r²SCAN predicts that 2H-silver nickelate (space group P63/mmc) has a magnetic moment per atom of 0.25 μ_B/atom.

r2SCANh predicts that ordered Mg0.5Cd1.5B2O5 (space group P1) has a magnetic moment per atom of 0.00 μ_B/atom.

r²SCAN predicts that Cs2PtHg (space group Fm-3m) has a magnetic moment per atom of 0.00 μ_B/atom.

r2SCAN+rVV10 gives LiHS (lithium hydrosulfide) (space group Pmc21) a V/N of 15.4 Å³ per atom. In the lab, it shows a volume of 15.81 Å³/atom (diffraction).

PBE predicts that BaSnSiS4 (space group Ama2) has an enthalpy of formation of -1.10 eV per atom.

PBEsol gives sinoite (disilicon dinitride oxide) a V/N of 12.0 Å³ per atom. In experiments on it, the volume is 11.82 Å³/atom (diffraction).

HSE06 predicts that LaHfO2N (space group I212121) has an enthalpy of formation of -2.93 eV per atom.

r2SCAN+U gives LuFe2O4 (space group Cm) a V/N of 12.3 Å³ per atom. In the lab, LuFe2O4 (R-3m) shows a volume of 12.34 Å³/atom (diffraction).

r²SCAN predicts that Er7Au2Po2 (space group Imm2) (remark: 4f moments left out) has a magnetic moment per atom of 0.00 μ_B/atom.

HSE06 gives Bi2MgTiO6 (bismuth magnesium titanate) (space group R3) a calculated smallest direct gap of 4.07 eV.

r2SCAN+rVV10 predicts that NbCl4 (niobium tetrachloride) (space group C2/m) has a V/N of 24.3 Å³ per atom. When it is measured, the volume is 24.57 Å³/atom (diffraction).

PBE gives FeRh4Al3 (space group Im-3m) a magnetic moment per atom of 0.00 μ_B/atom.

r²SCAN predicts that A15 Nb3Os (space group Pm-3n) has a V/N of 17.0 Å³ per atom. When it is measured, the volume is 16.93 Å³/atom (diffraction).

r2SCAN+rVV10 gives Na4ZnAs2 (space group R-3m) a magnetic moment per atom of 0.00 μ_B/atom.

HSE06 gives Fr2PaOF5 (space group I4mm) a calculated band gap of 5.73 eV.

r²SCAN gives Ta3VOs2Ge3 (space group Ima2) a mass per unit volume of 14.40 g/cm³, an E_compound − E_competing phases of -20 meV atom⁻¹, a cohesive energy of 6.62 eV per atom and a Fermi-level density of states of 0.26 per eV per atom.